First-principles data

Cr2IrAu5 (I4/mmm); WC; total magnetic moment per atom: 0.99 μB per atom
Pd5Ni (P4/mmm); r2SCAN+SOC; total magnetic moment per atom: 0.46 μB per atom
Hf2CrN3 (Immm); BLYP+SOC; total magnetic moment per atom: 0.37 μB per atom
CsNaCrCl6 (P312); r2SCAN+rVV10; total magnetic moment per atom: 0.22 μB per atom
CoPtH6 (R-3); r2SCAN; total magnetic moment per atom: 0.12 μB per atom
CrNi2 (P63/mmc), constrained to the CrRh2 lattice; HSE06; total magnetic moment per atom: 1.78 μB per atom
AgCuF6 (R-3), +2.4% biaxial strain parallel to (11-20), zero out-of-plane strain; r2SCAN+D4; total magnetic moment per atom: 0.00 μB per atom
CuNiO2 (C2/m); PBEsol+U; total magnetic moment per atom: 0.25 μB per atom
TiAu2Cu (P4mm); LDA; total magnetic moment per atom: 0.08 μB per atom
kesterite-type copper manganese tin sulfide; r2SCAN (remark: not the ground state); total magnetic moment per atom: 0.62 μB per atom [experiment: Cu2MnSnS4 (I-42m): saturation moment per atom = 0.5875 μB (in a saturating field, 1.4 K, vibrating-sample magnetometry)]
SrCr2C2 (I4/mmm), (001) in-plane biaxial strain of +0.5%; vdW-DF-cx; total magnetic moment per atom: 0.04 μB per atom
MgMn2O3 (C2/m); optPBE-vdW; total magnetic moment per atom: 0.00 μB per atom
Zr2TiMnAl3 (P6mm); LDA+SOC; total magnetic moment per atom: 0.22 μB per atom
stannite-type copper manganese tin selenide; HSE06; total magnetic moment per atom: 0.62 μB per atom
CoSnCl5F (P1), at a pressure of 0.5 GPa; HSE06; total magnetic moment per atom: 0.38 μB per atom
InGa3VSb5 (R3m); PBEsol; total magnetic moment per atom: 0.21 μB per atom